Simulation summary

MACE-MPA-0 (machine-learned potential) gives YLuScAlO6 in R3 (remark: without LO-TO splitting) a maximum zone-center phonon frequency (no LO-TO splitting) of 611 1/cm. vdW-DF-cx predicts that cubic In3La in Pm-3m (remark: without LO-TO splitting) has a maximum zone-center phonon frequency (no LO-TO splitting) of 138 1/cm. GFN1-xTB (tight binding) predicts that rhombohedral As7Ga5In2 in R3m (remark: without LO-TO splitting) has a maximum zone-center phonon frequency (no LO-TO splitting) of 261 1/cm. MACE-MPA-0 (machine-learned potential) gives monoclinic AlGa2InO6 in Cm (remark: without LO-TO splitting) a maximum zone-center phonon frequency (no LO-TO splitting) of 740 1/cm. EAM (force field) gives hcp Fe in P63/mmc (remark: without LO-TO splitting) a maximum zone-center phonon frequency (no LO-TO splitting) of 251 1/cm. rigid-ion Morse (force field) predicts that cuprite (cuprous oxide) (+1.5% uniaxial strain along [111]) (remark: without LO-TO splitting) has a maximum zone-center phonon frequency (no LO-TO splitting) of 704 1/cm. Measurements on unstrained Cu2O (Pn-3m) find a highest zone-centre phonon of 79 meV (Γ4- (Γ15-) mode). MACE-MPA-0 (machine-learned potential) predicts that Na6SiSe in P-6m2 (remark: without LO-TO splitting) has a maximum zone-center phonon frequency (no LO-TO splitting) of 244 1/cm. DFT (PBE) predicts that trigonal MgSSe2Sn2 in P-3m1 (remark: without LO-TO splitting) has a maximum zone-center phonon frequency (no LO-TO splitting) of 244 1/cm. MACE-MPA-0 (machine-learned potential) predicts that rhombohedral B2MnO6Zr in R-3 (remark: without LO-TO splitting) has a maximum zone-center phonon frequency (no LO-TO splitting) of 1146 1/cm. GFN1-xTB (tight binding) predicts that orthorhombic AlAs3Ga2 in Imm2 (+1.6% biaxial strain in the (001) plane, other dimensions held) (remark: without LO-TO splitting) has a maximum zone-center phonon frequency (no LO-TO splitting) of 306 1/cm. GFN1-xTB (tight binding) predicts that 3R-molybdenum disulfide in R3m (at 0.5 GPa) (remark: doubtful: it relaxed to a cell whose proportions differ from the given one's by over 8%; without LO-TO splitting) has a maximum zone-center phonon frequency (no LO-TO splitting) of 405 1/cm. In the lab, MoS2 (P63/mmc) at ambient pressure shows a highest zone-centre phonon of 470 cm⁻¹ (300 K, infrared reflectivity). SevenNet-l3i5 (machine-learned potential) predicts that rhombohedral Al2C3Hf5 in R-3m (remark: without LO-TO splitting) has a maximum zone-center phonon frequency (no LO-TO splitting) of 646 1/cm. PET-MAD-S 1.6 (machine-learned potential) predicts that hexagonal cadmium telluride (remark: without LO-TO splitting) has a maximum zone-center phonon frequency (no LO-TO splitting) of 142 1/cm. In experiments on CdTe (F-43m), the highest zone-centre phonon is 141 cm⁻¹ (Raman scattering). PET-OMat-S (machine-learned potential) gives tetragonal O4TaV in P-4m2 (remark: without LO-TO splitting) a maximum zone-center phonon frequency (no LO-TO splitting) of 679 1/cm. DFT (PBEsol) predicts that an ultrathin sheet of In2SeTe (+2% uniaxial strain in its plane, at right angles to a shortest lattice vector, other dimensions held) (remark: without LO-TO splitting) has a maximum zone-center phonon frequency (no LO-TO splitting) of 209 1/cm. DFT (PBE) predicts that cubic hafnium oxide (remark: without LO-TO splitting) has a maximum zone-center phonon frequency (no LO-TO splitting) of 568 1/cm. As measured, HfO2 (P21/c) has a highest zone-centre phonon of 773 cm⁻¹ (Raman scattering). DFT (PBEsol) gives TiO2 in Fd-3m (remark: without LO-TO splitting) a maximum zone-center phonon frequency (no LO-TO splitting) of 990 1/cm. Measurements on TiO2 (rutile, P42/mnm) find a highest zone-centre phonon of 24.78 THz, or 826.6 cm⁻¹ (B2g mode, Raman scattering). PET-MAD-S 1.6 (machine-learned potential) gives Zn4Sb2S in P4/mmm (remark: without LO-TO splitting) a maximum zone-center phonon frequency (no LO-TO splitting) of 233 1/cm. SevenNet-0 (machine-learned potential) gives γ-titanium aluminide (remark: without LO-TO splitting) a maximum zone-center phonon frequency (no LO-TO splitting) of 256 1/cm. DFT (PBE) predicts that rhombohedral potassium niobate in R3m (+0.5% uniaxial strain along [11-20]) (remark: without LO-TO splitting) has a maximum zone-center phonon frequency (no LO-TO splitting) of 591 1/cm. Experiment gives unstrained KNbO3 (R3m) a highest zone-centre phonon of 600 cm⁻¹ (A1(TO) frequency). PET-OMat-S (machine-learned potential) gives cubic NiS6Sr2W in Fm-3m (remark: without LO-TO splitting) a maximum zone-center phonon frequency (no LO-TO splitting) of 431 1/cm. optB88-vdW gives NiAs-type PtSn (-1% uniaxial strain along [11-20]) (remark: without LO-TO splitting) a maximum zone-center phonon frequency (no LO-TO splitting) of 170 1/cm. PET-OMAD-S (machine-learned potential) gives orthorhombic GePbSTe in Pmm2 (remark: without LO-TO splitting) a maximum zone-center phonon frequency (no LO-TO splitting) of 143 1/cm. PET-OMAD-S (machine-learned potential) gives tetragonal BClCu4N2 in P4/mmm (remark: without LO-TO splitting) a maximum zone-center phonon frequency (no LO-TO splitting) of 1410 1/cm.